Computed values

PBEsol gives triclinic Ba3 Br2 N4 Sr1 (P1) (on the lattice of Ba3SrN4I2) (remark: without LO-TO splitting) a highest-frequency Γ mode without LO–TO splitting of 1282 cm^-1.
r2SCAN+rVV10 gives tetragonal Ge2 Ni4 Pd1 Pt3 Si2 (I4mm) a theoretical band gap Eg of 0.00 eV.
HSE06 predicts that cubic Pd3 Ru1 (Pm-3m) has a lowest zone-center optical phonon frequency (negative if imaginary) of 156.0 cm^-1.
r2SCAN+D4 predicts that CsLiSO4 (F-43m) has a static k value of 5.3.
r2SCAN predicts that hexagonal Cu2 Hf1 (P6/mmm) (+2.25% biaxial strain in the (0001) plane) (remark: without LO-TO splitting) has a highest-frequency Γ mode without LO–TO splitting of 219 cm^-1.
LDA predicts that trigonal Hf2 S6 Ti1 (P-3m1) (+2% biaxial strain in the (0001) plane) has a total energy per atom referenced to zero strain of 7.879 meV per atom and an average in-plane stress (tensile positive) of 3.327 GPa.
PET-OMat-S (machine-learned potential) predicts that hexagonal Sn1 Ti2 (P6_3/mmc) has a formation energy of -0.33 eV atom⁻¹.
LDA predicts that cubic C1 Co3 Pd1 (Pm-3m) has a volume of 10.2 A^3/atom.
r2SCAN gives orthorhombic ordered In0.2Al0.8Sb (Imm2) a volume of 30.5 A^3/atom.
r2SCAN predicts that tetragonal Ca1 Ge1 La2 O1 (P4/mmm) has a formation energy of -1.57 eV atom⁻¹.
As measured, BN (P63/mmc) has a volume of 9.04 Å³/atom (diffraction). LDA predicts that h-boron nitride (P6_3/mmc) has a volume of 8.7 A^3/atom.
PBEsol+DMFT predicts that tetragonal Cr2 La2 O3 S2 (I4/mmm) (remark: not the ground state) has a theoretical band gap Eg of 0.49 eV.